First-principles data

LiSrNiF₆ in No. 47 | r2SCAN+U | calculated smallest direct gap 1.31 eV
low-cristobalite AlPO₄ | r²SCAN | density 2.30 g/cc | energy above the lowest-energy combination of other phases 7 meV atom⁻¹ | E_coh 5.91 eV per atom; vs experiment: density = 2.28 g/cm³ (orthorhombic (pseudotetragonal), calculated from X-ray cell)
MgRuBr₄ in No. 43 | r2SCAN+rVV10 | density 5.25 g/cc | energy above the lowest-energy combination of other phases 153 meV atom⁻¹ | E_coh 3.29 eV per atom
HfTa₂W₂C₅ in No. 166 | r²SCAN | volume 11.0 Å3/atom
Ba₂OSe in No. 129 | HSE06 | calculated smallest direct gap 3.07 eV
Y₂InAs in No. 166, nonmagnetic calculation | r²SCAN | ΔEf -1.12 eV per atom
CsCrBr2Cl2 in C2/c | PBE | net magnetic moment μ 0.50 μ_B/atom
YBi₂O₄I in No. 123 | r2SCAN+rVV10 | volume 18.2 Å3/atom; vs experiment: volume = 18.14 Å³/atom (diffraction)
CaBe(CO₃)₂ in No. 20 | r²SCAN | volume 13.1 Å3/atom
paraelectric SbSI in No. 62 | HSE06 | calculated smallest direct gap 2.31 eV; vs experiment: smallest direct gap = 1.88 eV (paraelectric, along c, 298 K, E parallel to c, absorption edge)
TaVMn in No. 74 | r²SCAN | density 11.16 g/cc | E_coh 5.46 eV per atom | DOS(EF) 0.514 per eV per atom
RhTeCl in No. 164 | r2SCAN+rVV10 | density 6.32 g/cc | E_coh 3.90 eV per atom
TiCl in C2/m | r2SCAN+U+rVV10 | largest atomic magnetic moment 1.08 μB | net magnetization 0.00 T | magnitude of the spin polarization at the Fermi level 0.0 %
Sc₇Zr₆B₁₆ in No. 166 | r²SCAN | calculated band-gap energy 0.00 eV
CoSbF8 in P-1 | r2SCAN+U | calculated smallest direct gap 2.71 eV
KLi2Be3P3 in P-31m | r2SCAN+rVV10 | B0 55 GPa